T2-Al2C2Mg, P = 2 GPa
functional: GGA-PBE
V/N: 11.5 A^3/atom
observed: Al2C2Mg (P-3m1) at ambient pressure: volume = 11.49 Å³/atom (298 K, diffraction)

B1 CdTe
functional: LAK
V/N: 30.3 A^3/atom
observed: CdTe (F-43m): volume = 34.01 Å³/atom (diffraction)

chalcopyrite-type LiN2P
functional: GGA-PBE
V/N: 9.6 A^3/atom
observed: volume = 9.31 Å³/atom (diffraction)

calcite-type BO3Sc, P = 3 GPa
functional: GGA-PBEsol
V/N: 9.8 A^3/atom
observed: BO3Sc (R-3c) at ambient pressure: volume = 9.93 Å³/atom (diffraction)